Q: What does DFT (PBEsol) give for fluorite-type purple gold (ε_[111] = -0.5%, uniaxial)?
A: The min. optical phonon freq. at Γ (imag. as negative) is 229.0 cm^-1.

Task: estimate the DFT (PBE) result for GeSiO4 in I-4 (-3% axial strain along [100] at fixed cross-section).
Answer: E_strain 3.696 meV atom⁻¹ and uniaxial stress σ (positive in tension) -2.074 GPa

Task: estimate the PET-OMAD-S (machine-learned potential) result for In4GaBSb6 in Cm.
Answer: ΔH_f 0.09 eV per atom

Q: What does PW91 give for TiSi3O8 in P2/m?
A: The mean atomic volume is 8.7 A^3/atom.

Q: What does DFT (PBEsol) give for ScInN2 in P4/mmm (ε_[001] = -1.5%, uniaxial)?
A: The average electron effective mass is 0.12 m_0.

Q: What does PBE0@PBE give for GeSi2O6 in C2?
A: The calculated band-gap energy is 7.47 eV.

Task: estimate the MACE-MPA-0 (machine-learned potential) result for Zn2GeSiN4 in P21 (-3% uniaxial strain along [100], other dimensions held).
Answer: E_strain 10.31 meV atom⁻¹ and uniaxial stress σ (positive in tension) -9.956 GPa

Task: estimate the DFT (PBE) result for Mg2Hg2TeSe3 in R3m.
Answer: ΔH_f -0.71 eV per atom

Task: estimate the DFT-LDA result for Na2Zn2CS in P4mm.
Answer: mean atomic volume 15.4 A^3/atom

Task: estimate the MACE-MPA-0 (machine-learned potential) result for TiOsSb in P31m.
Answer: min. optical phonon freq. at Γ (imag. as negative) 66.82 cm^-1

Q: What does DFT (PBE) give for Re2MoO9 in Cmmm?
A: The mean atomic volume is 14.9 A^3/atom.

Task: estimate the Tersoff (force field) result for SiGe in Imm2 ((100) in-plane biaxial strain of -1.5%).
Answer: min. optical phonon freq. at Γ (imag. as negative) 152.7 cm^-1

Q: What does DFT (PBEsol) give for ZrTiO4 in P-4m2 (at 8 GPa) (remark: doubtful)?
A: The directional harmonic mean hole mass ⟨1/m_h*⟩⁻¹ is 1.528 m_0.

Q: What does GFN1-xTB (tight binding) give for Co4NiSi10 in C2/m (ε_[001] = -1.6%, uniaxial)?
A: The mean atomic volume is 13.8 A^3/atom.

Q: What does DFT (PBE) give for wurtzite cuprous chloride ((0001) in-plane biaxial strain of +2%)?
A: The calculated band-gap energy is 0.50 eV.
Experiment gives unstrained CuCl (F-43m) a band gap of 3.4 eV (4 K).

Q: What does SevenNet-0+D3(BJ) (machine-learned potential) give for sinoite (disilicon dinitride oxide)?
A: The ΔH_f is -1.75 eV per atom.
Measurements on it find a formation enthalpy of -925 kJ/mol, or -1.917 eV/atom (sinoite, 298.15 K).